First-principles data

Within HSE12, MnNi5Al (P4/mmm) (remark: not the ground state; doubtful: it relaxed to a cell whose proportions differ from the given one's by over 8%) is found to have a magnetization M of 0.3 μ_B/atom.
monoclinic CrPt5 (#6) (+1.2% [010] uniaxial strain) was studied in r2SCAN meta-GGA, where its magnetization M equals 0.0 μ_B/atom.
Within HSE06 hybrid DFT, monoclinic Fe2Ni6Pd (#12) is found to have a magnetization M of 1.3 μ_B/atom.
Within r2SCAN meta-GGA, tetragonal ClCuLaO7Sb2 (#123) (at a pressure of 12 GPa) is found to have a magnetization M of 0.1 μ_B/atom.
cubic CaO3Ru was studied in r2SCAN+rVV10, where its magnetization M equals 0.4 μ_B/atom.
tetragonal CFe2NiZn (#123) (two-up, one-down spin sequence) was studied in AM05, where its magnetization M equals 0.2 μ_B/atom.
Pb4MnSe2Te3 (I4mm) (+1.2% biaxial strain in the (001) plane) was studied in r2SCAN+rVV10 (remark: not the ground state), where its magnetization M equals 0.5 μ_B/atom.
tetragonal Ge2NpRh2 (#139) was studied in TASK, where its magnetization M equals 0.9 μ_B/atom.
orthorhombic FeMg2O4 (#65) (two-up, one-down spin sequence) was studied in MS-B86bl, where its magnetization M equals 0.1 μ_B/atom.
Within DFT (PBEsol), EuGaGe (P63/mmc) is found to have a magnetization M of 2.3 μ_B/atom.
Within vdW-DF-cx, cubic MoP2 (#205) is found to have a magnetization M of 0.6 μ_B/atom.
tetragonal Co4CrGa3 (#123) was studied in OFR2, where its magnetization M equals 0.5 μ_B/atom. Experimentally, CoCr0.25Ga0.75 (alloy) has a saturation moment per atom of 0.35 μB (0 K, quenched, bulk magnetic measurements).
Within vdW-DF-C09, rhombohedral C6H18Cr2N12 (#148) is found to have a magnetization M of 0.2 μ_B/atom.
orthorhombic MnPt7 (#65) ((001) in-plane biaxial strain of +0.75%) was studied in DFT (PBEsol), where its magnetization M equals 0.5 μ_B/atom.
Within r2SCAN meta-GGA, Co2Ag3Ir3 (Amm2) (on the lattice of Co2Ag3Cu3) is found to have a magnetization M of 0.7 μ_B/atom.
Within AM05, Cu3Co4Ni5 (Pmm2) (at 20 GPa) is found to have a magnetization M of 0.7 μ_B/atom.
tetragonal NbNi8 (#139) ((100) in-plane biaxial strain of -0.75%) was studied in DFT (PBEsol), where its magnetization M equals 0.1 μ_B/atom.
Within r2SCAN+rVV10, monoclinic AsLa4Te2Ti (#10) is found to have a magnetization M of 0.7 μ_B/atom.
hexagonal Co4FePt (#191) (under +3% shear between [0001] and [11-20]) was studied in optB88-vdW, where its magnetization M equals 1.6 μ_B/atom.
Within MS-PBEl, orthorhombic Mn2Ni4PdPt (#47) is found to have a magnetization M of 1.4 μ_B/atom.
Within HSE06 hybrid DFT, orthorhombic B2CoMn (#26) is found to have a magnetization M of 1.0 μ_B/atom. In experiments on Co0.5Mn0.5B (alloy, Pnma), the saturation moment per atom is 0.4245 μB (VSM).
trigonal Co4Nb2Si3 (#164) (fixed Nb2Co4Al3 cell) was studied in r2SCAN meta-GGA, where its magnetization M equals 0.5 μ_B/atom.
orthorhombic CMn2 (#58) (uudd state) was studied in HSE06 hybrid DFT, where its magnetization M equals 0.0 μ_B/atom.
monoclinic Ir4Mn (#12) (at a pressure of 2 GPa) was studied in DFT (PBEsol), where its magnetization M equals 0.0 μ_B/atom.
CrC (Fm-3m) (-3% biaxial strain in the (001) plane, other dimensions held) was studied in DFT (PBEsol), where its magnetization M equals 0.0 μ_B/atom.
hexagonal AuEu2Sb3Zn2 (#194) (at a pressure of 0.5 GPa) was studied in HSE06 hybrid DFT, where its magnetization M equals 1.8 μ_B/atom.
tetragonal Co2RhSc3 (#139) (I4/mmm atomic arrangement with 67% mixed pairs) was studied in DFT (PBEsol), where its magnetization M equals 0.0 μ_B/atom.
Within HSEsol, trigonal O2SeSm2 (#164) is found to have a magnetization M of 2.0 μ_B/atom.
Pb2CoTeO6 (R-3) (+3.6% uniaxial strain along [0001], other dimensions held) was studied in r2SCAN meta-GGA, where its magnetization M equals 0.3 μ_B/atom.
Within HSE06 hybrid DFT, RuInO4 (P21/c) (-1.5% biaxial strain in the (001) plane) is found to have a magnetization M of 0.5 μ_B/atom.
tetragonal AlFe4Hf5 (#123) was studied in DFT-LDA, where its magnetization M equals 0.0 μ_B/atom.
tetragonal Co4Fe3Ni (#115) (at a pressure of 6 GPa) was studied in MS-PBEl, where its magnetization M equals 1.9 μ_B/atom.